With r²SCAN+rVV10, we obtain for Be [P63/mmc] (at 4 GPa) a V/N of 8 Å³/atom. In the lab, Be (P63/mmc) at ambient pressure shows a volume of 8.11 Å³/atom (diffraction).
With PET-OMat-S (machine-learned potential), we obtain for ScBiFe2O6 [R3] (remark: without LO-TO splitting) a highest optical phonon frequency at Γ of 608 1/cm.